Computed values

[GGA-PBEsol] K3ClBr2 (P-3m1), at 0.5 GPa: static relative permittivity = 5
[HSE] VFe4AlSi2 (R-3m): theoretical direct gap Eg,dir = 1.701 eV
[GGA-PBEsol] V3Ag4 (P6/mmm): resistivity ρ at 300 K = 42 micro-ohm cm
[r²SCAN] calcium pyrovanadate (Ca2V2O7) (P-1), +1.5% uniaxial strain along [010]: cell parameter a = 6.655 angstrom, lattice constant b = 7.048 angstrom, lattice constant c = 7.014 angstrom, crystallographic density Dx = 3.341 g/cm^3, average nearest-neighbour interatomic distance = 1.824 angstrom, shortest V nearest-neighbour distance = 1.659 angstrom; vs lab value: Ca2V2O7 (P-1): a = 6.667, b = 6.92, c = 7.016 Å (X-ray diffraction, on the paper's own axes)
[r²SCAN] V4C2AsSe (P-6m2): heat of formation = -0.7 eV per atom
[LDA] BeGePAs (I2_12_12_1): average volume per atom = 18 Å³/atom
[PET-MAD-S 1.6 (machine-learned potential)] Au2InGaO4 (P-6m2): average volume per atom = 13 Å³/atom
[HSE] NaGeAs (P63mc), on the lattice of NaGeP: theoretical band gap = 1.1 eV